Simulation summary

| compound | space group | system | theory | result | experiment |
|---|---|---|---|---|---|
| Mn2S4Zn | Fd-3m | - | r2SCAN meta-GGA | formation energy from the elements -0.90 eV atom⁻¹ | - |
| Mn2Se4Ti | Cm | - | r2SCAN meta-GGA | volume 21.1 Å³ per atom | - |
| rock-salt SnTe | Fm-3m | - | r2SCAN meta-GGA | volume 32.3 Å³ per atom | volume = 31.55 Å³/atom (diffraction) |
| O6Sc2W | P4_2/mnm | (100) facet | r2SCAN meta-GGA | surface energy 1.14 J/m2 | - |
| NScZr2 | Cmmm | - | r2SCAN meta-GGA | net magnetic moment μ 0.00 μ_B/atom | - |
| AgFe2InTe4 | I-42m | (102) facet | r2SCAN+rVV10 | ionization potential (IP) 4.92 eV | - |
| Fe3Pd8 | C2/m | (20-5) surface | r2SCAN meta-GGA | surface energy 1.80 J/m2 | - |
| Cu8Mg3Zr | P3m1 | - | r2SCAN meta-GGA | calculated energy gap 0.00 eV | - |
| S3Zr2 | C2/m | - | the RPA on the bulk modulus (on r2SCAN's orbitals) | B_RPA 85 GPa | - |
| B6BrK3O10 | R3m | - | r2SCAN+rVV10 | volume 12.8 Å³ per atom | volume = 13.12 Å³/atom (296 K, diffraction) |
| ErMnO3 | Pnma | - | r2SCAN meta-GGA | formation energy from the elements -3.08 eV atom⁻¹ | - |
| ordered Ta0.5Nb0.5O2 | I4_1 | - | r2SCAN meta-GGA | G-modulus 92 GPa; elastic modulus 244 GPa | - |
| O6Ti2Zr | P1 | - | r2SCAN+U | net magnetic moment μ 0.00 μ_B/atom | - |
| GeHfTe4 | Cmc2_1 | - | rev-vdW-DF2 | formation energy from the elements -0.45 eV atom⁻¹ | - |
| AlBaGe5N7O2 | P1 | - | r2SCAN meta-GGA | net magnetic moment μ 0.00 μ_B/atom | - |
| LiMnIrH6 | F-43m | - | r2SCAN meta-GGA | net magnetic moment μ 0.00 μ_B/atom | - |